DFT results

| Crystal | Case | Theory | Volume [Å³ per atom] | lab value |
|---|---|---|---|---|
| 2H-tungsten diselenide | biaxial ε∥ = -1%, (0001) plane | GFN1-xTB (tight binding) | 18.5 | unstrained WSe2 (P63/mmc): volume 20.26 Å³/atom (diffraction) |